Simulation summary

hcp Ir (P63/mmc) by CHGNet 0.3.0 (machine-learned potential) -> volume 14.6 Å³ per atom [expt.: Ir (Fm-3m): volume = 14.15 Å³/atom (diffraction)]
lanthanum oxide iodide (P4/nmm), free-standing 2D crystal, 1 layer by optB86b-vdW (remark: doubtful) -> hole mass (harmonic mean over directions) 0.588 m_e
hafnium cobalt nickel silicide (HfCoNiSi2) (I-4m2) by PBE -> lattice constant a 3.733 Å, lattice constant c 9.702 Å, density 8.654 g/cm³, mean distance to the nearest neighbour 2.382 Å, shortest distance between two atoms 2.257 Å
Co-Fe compound CoFe (P-6m2) by PBE (remark: doubtful) -> lattice constant a 2.457 Å, lattice constant c 3.921 Å, density 9.297 g/cm³, mean distance to the nearest neighbour 2.420 Å, shortest distance between two atoms 2.420 Å [expt.: CoFe (wairauite, Pm-3m): density = 8.2 g/cm³]
Cd2ZnS2Se(11-20) (P3m1), 4.1 Å film by AM05 -> ionization potential 5.84 eV
In2GaAs2Sb (Imm2) by PBE -> volume 29.5 Å³ per atom
tungsten molybdenum silicide (W2MoSi6) (C2/m) by PBE -> lowest optical phonon at the zone centre (negative if imaginary) 157.4 cm⁻¹
Pt-Co-Ni compound Pt2Co5Ni (Immm) by PBEsol -> formation energy -0.01 eV per atom
SnGe2SeTe2 (P3m1) by PBEsol -> lattice constant a 4.170 Å, lattice constant c 10.55 Å
NiZnSn2 (P-3m1), (10-10) surface, 7.3 Å film by PET-OMat-S (machine-learned potential) -> surface energy 0.72 J/m²
RuNi (P4/mmm), (110) surface, 10.9 Å film by LDA (remark: doubtful: it includes the strain energy of another functional's geometry) -> surface energy 3.13 J/m²
Ga2S2Te (I41md), neutral Vac_{S} defect, 30-atom cell, from the pure elements by PBE -> formation energy 2.10 eV
MoRe3S4Te4 (R3m), neutral Re_{i} defect, 48-atom cell, from the pure elements by PBEsol -> formation energy 3.96 eV
tantalum molybdenum selenide (TaMoSe4) (P-6m2), Nb_{Ta} defect, 1 in 4 by rev-vdW-DF2 -> lattice constant a 3.378 Å, lattice constant c 12.92 Å, mean distance from the doped site to its 6 nearest neighbours 2.597 Å, change in volume per atom -0.025 %
Hf2SSe3 (C2/m) by optB88-vdW (remark: doubtful) -> mean electron effective mass 0.43 electron masses
YSi2TaO8 (I-4), neutral O vacancy (site 1 of 2), 24-atom cell by r²SCAN -> mean outward shift of the defect site's first shell of neighbours -0.128 Å, largest shift of a host atom 0.132 Å